Cd1 Cl6 Sn1 (R-3, rhombohedral) / SevenNet-l3i5 (machine-learned potential) / volume 25.9 Å³/atom
Bi1 Sc3 Se4 Te2 (Cm, monoclinic) / r2SCAN+rVV10 / mean electron mass 0.67 m_e
BaNiSnGe2 (I4mm) / BEEF-vdW / density of states within about 0.2 eV of the Fermi level 0.442 states/eV per atom
Cs3Au2Cl (Immm) / HSE / lowest optical phonon at the zone centre (negative if imaginary) 25.68 cm⁻¹
ScAu2Si2 (I4/mmm) / optPBE-vdW / density of states within about 0.2 eV of the Fermi level 0.295 states/eV per atom
Ba1 Cl3 Cs1 (P4/mbm, tetragonal) / PET-OMat-S+D3(BJ) (machine-learned potential) / shear modulus (Hill average) 6.98 GPa / Young's modulus (Hill average) 18.52 GPa / elastic constant C11 21.71 GPa / elastic constant C12 16.13 GPa / elastic constant C13 9.56 GPa / elastic constant C33 52.32 GPa
Al5 Cu3 (Cmm2, orthorhombic) / GGA-PBEsol (remark: doubtful) / density of states within about 0.2 eV of the Fermi level 0.312 states/eV per atom
S4 Ta1 Tl3 (I-43m, cubic) / PET-OMat-S (machine-learned potential) (remark: without LO-TO splitting) / top optical phonon 411 cm-1
Cu1 Mg1 Ti1 Zn1 (F-43m, cubic), ε_biax = +2% in the (110) plane / r²SCAN / density of states within about 0.2 eV of the Fermi level 0.510 states/eV per atom / mean Fermi velocity 4.334 10⁵ m/s / energy relative to the unstrained cell 7.953 meV/atom / mean in-plane stress, positive in tension 4.017 GPa
O6 Os1 Rb2 Sr1 (Fm-3m, cubic), same cell size and shape as K2SrOsO6 / DD-RSH-CAM / theoretical band gap 2.86 eV
Bi1 Ge2 Sb1 Te5 (Cm, monoclinic) / MACE-MPA-0 (machine-learned potential) / volume 33.0 Å³/atom
Mg2BC2 (I4/mmm) / GGA-PBEsol / density of states within about 0.4 eV of the Fermi level 0.193 states/eV per atom / shear modulus (Hill average) 45.99 GPa / Young's modulus (Hill average) 120.8 GPa / highest zone-centre vibration of the computed cell 1467 cm⁻¹ / Poisson's ratio (Hill average) 0.313 / longitudinal speed of sound in a polycrystal 8.348 km/s
LaCuSb2 (P4/nmm) / PET-MAD-S 1.6 (machine-learned potential) (remark: without LO-TO splitting) / top optical phonon 162 cm-1
Ge1 Hf1 Ti1 (Ima2, orthorhombic) / HSE12s / theoretical band gap 0.00 eV
Ag2 Cs1 K1 Te2 (P-3m1, trigonal) / GGA-PBEsol / hole mass (harmonic mean over directions) 0.122 m_e / shear modulus (Hill average) 15.58 GPa / Young's modulus (Hill average) 39.20 GPa / elastic constant C11 72.65 GPa / elastic constant C12 32.53 GPa
Cd1 Pd2 V1 (P4/mmm, tetragonal) / GGA-PBEsol / bulk modulus 170 GPa
B1 Pt3 Y1 (P4mm, tetragonal) / HSE / energy of formation -1.08 eV/atom
N3 Sc2 Zr1 (Immm, orthorhombic) / MN15-L / density of states within about 0.2 eV of the Fermi level 0.177 states/eV per atom
Al1 Ga2 La3 Y3 Zn3 (Imm2, orthorhombic) / GGA-PBEsol / energy of formation -0.42 eV/atom
scheelite-type ScVO4 (I41/a) / r²SCAN / theoretical band gap 2.77 eV; vs experimental value: ScVO4 (I41/amd): optical gap 3.49 eV (77 K, lowest band of the luminescence excitation spectrum)
Hg3 Se7 Zn4 (R3, rhombohedral), same cell size and shape as Cd3Zn4Se7 / GGA-PBEsol (remark: without LO-TO splitting) / top optical phonon 218 cm-1
Mg1 Ti1 Zr2 (P4/mmm, tetragonal) / N12-SX / density of states within about 0.2 eV of the Fermi level 0.513 states/eV per atom
Ge2 Si1 (P3m1, trigonal), ε_biax = -0.75% in the (0001) plane / GW (G0W0 from HSE06) / theoretical band gap 1.05 eV
LaCuS2 (P3m1), at 2 GPa / r2SCAN+D3(BJ) / lowest optical phonon at the zone centre (negative if imaginary) 73.08 cm⁻¹ / mean electronic relative permittivity 7.846 / long-wavelength refractive index (mean over directions) 2.801 / birefringence (extraordinary less ordinary index) 0.002
Cs3 F4 Tl1 (R3m, rhombohedral), ε_biax = -2% in the (0001) plane / r²SCAN / energy relative to the unstrained cell 2.196 meV/atom / mean in-plane stress, positive in tension -0.679 GPa
C4 Nb2 Si1 Ti1 (P3m1, trigonal) / HSE (remark: without LO-TO splitting) / top optical phonon 734 cm-1
Hg4 S1 Se1 Te2 (P3m1, trigonal) / DFT-LDA / energy of formation -0.18 eV/atom
Ba3 Bi2 Ca3 H3 Sb1 (R32, rhombohedral) / GGA-PBEsol / bulk modulus 34 GPa
N5 Sc3 Y2 (R3m, rhombohedral) / optPBE-vdW / energy of formation -1.69 eV/atom
Sc2SbBi (P63/mmc), +1% biaxial strain in the (0001) plane / GGA-PBEsol / density of states within about 0.2 eV of the Fermi level 0.236 states/eV per atom / energy relative to the unstrained cell 1.604 meV/atom / mean in-plane stress, positive in tension 0.955 GPa
TaMo2N3 (R32) / GGA-PBEsol / energy of formation -0.78 eV/atom
Ag2 Al1 La2 Si1 (P3m1, trigonal) / r²SCAN / density 6.144 g/cm³ / mean distance to the nearest neighbour 2.810 Å / lattice constant a 4.497 Å / lattice constant c 8.464 Å / mean distance from the Al site to its 3 nearest neighbours 2.603 Å